First-principles data

Q: What does HSEsol give for Ag3Zn [Pm-3m]?
A: The density of states within about 0.2 eV of the Fermi level is 0.225 states/eV per atom and the mean Fermi velocity is 14.75 10⁵ m/s.

Q: What does r2SCAN+D3(BJ) give for Al2MgO4 spinel (+1.2% uniaxial strain parallel to [111])?
A: The lowest optical phonon at the zone centre (negative if imaginary) is 261.4 cm⁻¹, the mean electronic relative permittivity is 2.902, the long-wavelength refractive index (mean over directions) is 1.704 and the birefringence (extraordinary less ordinary index) is 0.007.
As measured, unstrained Al2MgO4 (Fd-3m) has an electronic permittivity of 2.77 (300 K, infrared reflectance) and a refractive index of 1.72 (mean index).

Q: What does r²SCAN give for B2 AlRu [Pm-3m] (ε_biax = +1% in the (110) plane, all other strains zero)?
A: The electron-phonon coupling constant λ is 0.395 and the electrons' mean free path at 300 K is 8.350 nm.

Q: What does HISS give for MnCuYGe2 [I-4m2]?
A: The transverse speed of sound in a polycrystal is 2.848 km/s and the elastic Debye temperature is 359.6 K.

Task: estimate the HSE06+D3 result for IrSCl [P3m1].
Answer: volume 19.7 Å³ per atom

Q: What does GGA-PBEsol give for Ta3Nb5Pt2 [Amm2]?
A: The volume is 17.0 Å³ per atom.

Q: What does mBEEF give for Ca4Cl3FAt4 [I-42m] (remark: doubtful: it includes the strain energy of another functional's geometry)?
A: The formation energy is -2.35 eV per atom.

Q: What does LDA give for SnInRh2 [P4/mmm] (remark: doubtful)?
A: The mean Fermi velocity is 4.983 10⁵ m/s.

Q: What does MACE-MPA-0 (machine-learned potential) give for SnCu4Zr [F-43m] (remark: doubtful: the cell is unstable against strain in DFT)?
A: The bulk modulus is 99 GPa.

Q: What does r²SCAN give for ZnAgCaSi2 [I-4m2] (under biaxial strain of -1.5% in the (001) plane)?
A: The volume is 18.0 Å³ per atom.

Task: estimate the GGA-PBEsol result for ordered Al0.75In0.25Se [Pm-3m] (+1.6% uniaxial strain parallel to [110]) (remark: doubtful).
Answer: density of states within about 0.2 eV of the Fermi level 0.490 states/eV per atom

Q: What does r2SCAN+D3(BJ)-ATM give for BaY2O4 [Fd-3m] (remark: without LO-TO splitting)?
A: The highest zone-center phonon frequency is 569 cm⁻¹.

Q: What does HSE give for moissanite-6H (SiC) (under biaxial strain of -0.5% in the (10-10) plane)?
A: The calculated band gap is 2.91 eV.
As measured, unstrained SiC (6H, P63mc) has a band gap of 3.0 eV (indirect).

Q: What does AM05 give for Ba5Sb2OSe [P4/mmm]?
A: The volume is 36.6 Å³ per atom.

Task: estimate the GGA-PBEsol result for ordered Sc0.5Ga0.5N [P-3m1] (in the ScAlN2 lattice).
Answer: calculated smallest direct gap 0.834 eV

Q: What does r2SCAN+SOC give for Pb3MgSe3Te [R3m]?
A: The formation energy is -0.62 eV per atom.